Simulation summary

cubic LaAlO3 (Pm-3m) by r2SCAN → lattice constant a 3.784 Å, density 6.557 g/cm³, mean distance to the nearest neighbour 2.049 Å, mean distance from La to its 12 nearest neighbours 2.675 Å [experimental value: a = 3.816 Å (diffraction); LaAlO3 (perovskite, R-3c): density 6.532 g/cm³ (from unit-cell volume)]
InVP2I2 (P-6m2), Te dopant on an I site (Te_I), 1 of 8 replaced by PBE+D3(BJ) → lattice constant a 3.751 Å, mean distance from the doped site to its 3 nearest neighbours 2.907 Å, change in volume per atom -0.217 %
ordered Zn0.75Cd0.25As2 (C222) by r2SCAN → lattice constant a 10.84 Å, lattice constant b 11.10 Å, lattice constant c 4.470 Å
InGe29Si6 (P31m) by r2SCAN → lattice constant a 6.878 Å, lattice constant c 19.80 Å
SnPt2S6 (P-3m1) by PBE+D3(BJ) → lattice constant a 3.605 Å, lattice constant c 15.32 Å
CuCrS2 (R3m), Te substituting for S (4-fold site), 1 in 14 by PBEsol → lattice constant a 3.489 Å, lattice constant c 18.35 Å, mean distance from the doped site to its 4 nearest neighbours 2.523 Å, change in volume per atom 2.818 %
MoPI (P63mc) by PBE+D3(BJ) → lattice constant a 3.335 Å, lattice constant c 12.39 Å
LiRuGa4 (P4/mmm), Ag dopant on a Li site (Ag_Li), 1 of 4 replaced by PBE → lattice constant a 4.424 Å, lattice constant c 5.485 Å, mean distance from the doped site to its 10 nearest neighbours 2.700 Å, change in volume per atom 2.307 %
NiO8Cl2 (R-3) by rev-vdW-DF2 → lattice constant a 4.738 Å, lattice constant c 21.39 Å, density 3.085 g/cm³, mean distance to the nearest neighbour 1.512 Å, mean spacing of the layers 7.131 Å
GaAl3In2N6 (P3m1), Cd dopant on a Ga site (Cd_Ga), 1 of 4 replaced by PBE → lattice constant a 3.294 Å, lattice constant c 16.23 Å, mean distance from the doped site to its 4 nearest neighbours 2.205 Å, change in volume per atom 1.272 %
ScAlCl6 (R-3), Ti dopant on an Al site (Ti_Al), 1 of 4 replaced by PBE → lattice constant a 6.254 Å, lattice constant c 16.72 Å, mean distance from the doped site to its 6 nearest neighbours 2.420 Å, change in volume per atom 1.156 %
InGaAlAs3 (Imm2), Se substituting for As (next to 2 Al and 2 In), 16.7% Se by r2SCAN → lattice constant a 4.122 Å, lattice constant b 4.147 Å, lattice constant c 17.76 Å, mean distance from the doped site to its 4 nearest neighbours 2.646 Å, change in volume per atom 2.906 %
B2 CoAl (Pm-3m), Pd dopant on a Co site (Pd_Co), 1 of 16 replaced by PBE → lattice constant a 2.868 Å, mean distance from the doped site to its 8 nearest neighbours 2.551 Å, change in volume per atom 1.747 %
LaCuOS (Cmme), Mg dopant on a Cu site (Mg_Cu), doped with 12.5% magnesium and biaxially strained by +0.5% in the (110) plane by PBE → lattice constant a 5.694 Å, lattice constant b 5.678 Å, lattice constant c 8.598 Å, mean distance from the doped site to its 4 nearest neighbours 2.434 Å, change in volume per atom 1.158 %
PbGe7 (Pmm2) by r2SCAN → lattice constant a 4.111 Å, lattice constant b 8.257 Å, lattice constant c 5.864 Å
GeSiC (C2/m), Ga dopant on a Si site (Ga_Si), 12.5% Ga substitution by PBE → lattice constant a 11.52 Å, lattice constant b 3.366 Å, lattice constant c 5.054 Å, mean distance from the doped site to its nearest neighbour 2.051 Å, change in volume per atom 0.381 %
YIr2Si2 (I4/mmm) by LDA → lattice constant a 4.013 Å, lattice constant c 9.839 Å, density 11.10 g/cm³, mean distance to the nearest neighbour 2.515 Å, shortest distance between two atoms 2.374 Å [experimental value: a = 4.048 Å (ThCr2Si2-type (low-temperature polymorph), 300 K, powder XRD)]
Co2ZrSi2 (I4/mmm) by PBEsol → lattice constant a 3.705 Å, lattice constant c 9.584 Å
TiMo3N4 (P-3m1), ε_biaxial = +2%, strain plane (0001) by LDA → lattice constant a 2.867 Å, lattice constant c 10.98 Å
TaMoS2Te2 (P-6m2), Sb dopant on a Mo site (Sb_Mo), 1 of 4 replaced by rev-vdW-DF2 → lattice constant a 3.494 Å, lattice constant c 13.02 Å, mean distance from the doped site to its 6 nearest neighbours 2.662 Å, change in volume per atom 5.842 %
Al3AsSb2 (P3m1), Ge dopant on a Sb site (Ge_Sb) (site 2 of 2), 25% Ge substitution by PBEsol → lattice constant a 4.174 Å, lattice constant c 10.38 Å, mean distance from the doped site to its 4 nearest neighbours 2.521 Å, change in volume per atom -3.296 %
CsKHCl (P4mm) by PBEsol → lattice constant a 4.348 Å, lattice constant c 6.887 Å
Ta2NbN3 (P-6), O dopant on a N site (O_N), 1 of 18 replaced by PBE → lattice constant a 5.235 Å, lattice constant c 2.927 Å, mean distance from the doped site to its 5 nearest neighbours 2.189 Å, change in volume per atom 0.196 %
AlInO3 (R3c) by PBE → lattice constant a 5.199 Å, lattice constant c 13.52 Å, density 5.977 g/cm³, mean distance to the nearest neighbour 1.951 Å, shortest distance between two atoms 1.906 Å
rock-salt YBi (Fm-3m) by PBE → lattice constant a 6.334 Å [experimental value: a = 6.256 Å (NaCl type)]
WMo, (001) film, about 13 Å thick ({110} on the underlying cubic axes) by PBEsol → lattice constant a 3.138 Å, lattice constant b 4.443 Å, mean distance to the nearest neighbour 2.670 Å, height between the outermost atoms 11.01 Å
ordered PtNi3Ge0.5Si1.5 (Pm), As dopant on a Si site (As_Si) (site 1 of 3), 1 of 6 replaced by PBEsol → lattice constant a 5.928 Å, lattice constant b 3.558 Å, lattice constant c 6.992 Å, mean distance from the doped site to its 10 nearest neighbours 2.585 Å, change in volume per atom 3.323 %
hcp Zn (P63/mmc), Cd substitutional (Cd_Zn), 6.25% Cd substitution by PBE → lattice constant a 2.671 Å, lattice constant c 5.077 Å, mean distance from the doped site to its 12 nearest neighbours 2.878 Å, change in volume per atom 4.675 %
MgSiO3 (C2/m), N dopant on an O site (N_O) (site 3 of 3), 1 of 18 replaced by PBEsol → lattice constant a 12.51 Å, lattice constant b 2.906 Å, lattice constant c 5.638 Å, mean distance from the doped site to its nearest neighbour 1.680 Å, change in volume per atom 0.700 %
ordered SnZr0.5Ti0.5O3 (R3m), In dopant on a Zr site (In_Zr), 1 of 4 replaced by PBE → lattice constant a 5.784 Å, lattice constant c 14.49 Å, mean distance from the doped site to its 3 nearest neighbours 2.100 Å, change in volume per atom 0.430 %
tetragonal PbTiO3 (P4mm), Bi dopant on a Ti site (Bi_Ti), 1 of 6 replaced by PBE → lattice constant a 3.882 Å, lattice constant c 4.942 Å, mean distance from the doped site to its nearest neighbour 2.105 Å, change in volume per atom 5.951 %
HfSiC2 (R3m) by PBEsol → lattice constant a 3.287 Å, lattice constant c 16.72 Å